DFT results

SnGeSiO$_{6}$ [#149]
functional: MACE-MPA-0+D3(BJ) (machine-learned potential)
formation enthalpy: -2.2 eV per atom

In$_{2}$Ga$_{3}$As$_{3}$Bi$_{2}$ [#160]
functional: PET-MAD-S 1.6 (machine-learned potential)
formation enthalpy: -0.2 eV per atom

K$_{2}$ScBiTe$_{4}$ [#10]
functional: DFT-HSE06
formation enthalpy: -1.1 eV per atom

Al$_{3}$Pt [#221]
functional: r2SCAN+rVV10
formation enthalpy: -0.5 eV per atom

Li2Ga2S2TeSe [C2]
functional: DFT-r2SCAN
formation enthalpy: -1.0 eV per atom

AlBrI2 [Cm]
functional: PET-OMAD-S+D3(BJ) (machine-learned potential)
formation enthalpy: -1.0 eV per atom

Na₂TlAsSe₄ [#121]
functional: DFT (LDA)
formation enthalpy: -0.5 eV per atom

K$_{2}$GaAlO$_{4}$ [#10]
functional: MACE-MPA-0 (machine-learned potential)
formation enthalpy: -2.1 eV per atom

BaSrCu$_{2}$ [#123]
functional: DFT-r2SCAN
formation enthalpy: 0.1 eV per atom

BaSrCa$_{2}$Cu [#123]
functional: r2SCAN+SOC
formation enthalpy: 0.0 eV per atom

cubic perovskite BaSiO$_{3}$
functional: MS-PBEl
formation enthalpy: -2.4 eV per atom
experiment: BaSiO3 (P212121): formation enthalpy = -1597 kJ/mol (298 K)

Ba$_{2}$MnZn$_{2}$P$_{2}$O$_{2}$ [#139]
functional: DFT-PBEsol
formation enthalpy: -1.3 eV per atom

HfV$_{2}$Al$_{3}$In [#42]
functional: DFT-PBEsol
formation enthalpy: -0.2 eV per atom

FePt [#38]
functional: r2SCAN+rVV10
remark: doubtful: it includes the strain energy of another functional's geometry
formation enthalpy: -0.2 eV per atom
experiment: FePt (P4/mmm): formation enthalpy = -45.9 kJ/mol, or -0.238 eV per atom (give or take 0.02)

Rb$_{2}$Li$_{2}$Cd$_{2}$Se$_{3}$S [#5]
functional: DFT-PBEsol
formation enthalpy: -1.0 eV per atom

ZrRhPtPd [#47]
functional: DFT (LDA)
formation enthalpy: -0.9 eV per atom

ScCu$_{2}$Si$_{2}$ [#139]
functional: SCAN
formation enthalpy: -0.5 eV per atom

Sn5SiC6 [Cm]
functional: DFT-HSE06
formation enthalpy: 0.9 eV per atom

ZrTiPtSe$_{6}$ [#156]
functional: rVV10
formation enthalpy: -0.9 eV per atom

SrLaPt2Ga2 [P-3m1]
functional: MACE-MPA-0 (machine-learned potential)
formation enthalpy: -0.9 eV per atom

Nb5MoSn2 [P-4m2]
functional: TM
remark: doubtful: it includes the strain energy of another functional's geometry
formation enthalpy: -0.3 eV per atom

RhPdAs [F-43m]
functional: AM05
formation enthalpy: -0.4 eV per atom

Y2CSe [P63/mmc]
functional: r2SCAN+D3(BJ)-ATM+SOC
formation enthalpy: -1.5 eV per atom

D019 MoCo$_{3}$ [#194]
functional: SevenNet-0 (machine-learned potential)
formation enthalpy: -0.1 eV per atom
experiment: formation enthalpy = -21.2 kJ/mol (298 K, solid-electrolyte emf data)